We ran B3LYP on SnSiO3 (Amm2) and found that its computed minimum direct band gap is 4.199 eV.
We ran HSE03 on cubic CoZrF6 (Fm-3m) (+2% biaxial strain in the (110) plane) and found that its magnetic moment per atom is 0.38 μB per atom.
When HfZrSi2 (Pmc2_1) is calculated with PBE, the maximum distance from Hf to its first-shell neighbors is 2.913 Å.
We ran CHGNet 0.3.0 (machine-learned potential) on ZrN (P6_3/mmc) ([11-20] axis strained uniaxially by -1.5%) and found that its mean atomic volume is 12.2 Å3/atom. In the lab, unstrained ZrN (Fm-3m) shows a volume of 11.99 Å³/atom (diffraction).
When CuZnSn4O10 (Amm2) is calculated with PBEsol+U, the maximum site-projected spin moment is 0.713 μ_B.
We ran LDA on Ir2Ni (P-3m1) and found that its mean atomic volume is 12.9 Å3/atom.
We ran PBE on ferroelectric LiNbO3 (R3c) (-0.75% biaxial strain in the (0001) plane) and found that its computed bandgap is 3.53 eV. As measured, unstrained LiNbO3 (R3c) has a band gap of 4.0 eV (approximate value).
When Zn5S2Se2Te (R3m) (+1.6% biaxial strain in the (0001) plane) is calculated with PBEsol, the lattice parameter a is 4.032 Å, the c is 48.28 Å, the mass per unit volume is 4.958 g/cm³, the mean nearest-neighbour distance is 2.404 Å, the shortest Se–neighbor distance in the first coordination shell is 2.426 Å and the maximum distance from Se to its first-shell neighbors is 2.460 Å.
We ran GFN1-xTB (tight binding) on GeSi4C5 (Cm) and found that its longitudinal sound velocity vl (polycrystalline) is 10.24 km s⁻¹, its polycrystalline shear wave velocity is 6.089 km s⁻¹ and its elastic Debye temperature θD is 890.2 K.
When Mg2SO (P4/mmm) (+1% biaxial strain in the (001) plane) is calculated with BLYP, the E_strained − E_unstrained is 1.684 meV/atom and the average in-plane stress (σxx + σyy)/2 (tensile > 0) is 1.806 GPa.
We ran PBEsol+SOC on ZnIn (P-6m2) and found that its computed bandgap is 0.00 eV.
When In3AlN4 (P3m1) is calculated with LDA, the mean atomic volume is 13.9 Å3/atom.
When Ta2NbC3 (C2/m) is calculated with PET-OMat-S (machine-learned potential) (remark: without LO-TO splitting), the highest phonon wavenumber at q = 0 (without LO–TO splitting) is 654 cm⁻¹.
We ran SCAN on YbScSi2 (Amm2) (biaxial ε∥ = -0.75%, (100) plane) and found that its density of states N(E) averaged over approximately EF ± 0.2 eV is 0.544 states/eV per atom and its average Fermi velocity is 3.608 10⁵ m/s.
We ran PBE on R8 Si and found that its elastic modulus C44 is 61.37 GPa.
We ran LDA on In2Te2S (R-3m) and found that its lowest zone-center optical phonon frequency (negative if imaginary) is -90.50 cm⁻¹.
We ran rev-vdW-DF2 on TiSSe (P3m1) and found that its compression modulus is 38 GPa.
We ran LDA on CdSn3S2Se2 (R-3m) (+1% biaxial strain in the (0001) plane, other dimensions held) and found that its mean nearest-neighbour distance is 2.850 Å, its shortest Sn–neighbor distance in the first coordination shell is 2.867 Å and its maximum distance from Sn to its first-shell neighbors is 2.944 Å.
When HfWN2 (P-6m2) ([0001] axis strained uniaxially by -0.8%) is calculated with PBEsol, the density of states N(E) averaged over approximately EF ± 0.2 eV is 0.329 states/eV per atom.
We ran HSE06 on Ba3ZrTi2O9 (P4mm) (at 15 GPa) and found that its computed bandgap is 3.35 eV.
When GaAl3P3As (R3m) ([0001] axis strained uniaxially by +1.2%) is calculated with GFN1-xTB (tight binding), the E_strained − E_unstrained is 1.089 meV/atom and the applied uniaxial stress (σ > 0 for tension) is 1.368 GPa.
When Ca4CI4 (I4/mmm) is calculated with r2SCAN, the electron effective mass m* is 0.18 m_e.
We ran PBE on Ga2AlInN2As2 (P3m1) and found that its lattice parameter a is 3.670 Å, its c is 12.62 Å, its mass per unit volume is 5.182 g/cm³ and its mean nearest-neighbour distance is 2.176 Å.
We ran GFN1-xTB (tight binding) on 4H-SiC (biaxially strained by +4.5% in the (0001) plane, cell otherwise fixed) and found that its E_strained − E_unstrained is 67.37 meV/atom and its average in-plane stress (σxx + σyy)/2 (tensile > 0) is 19.26 GPa.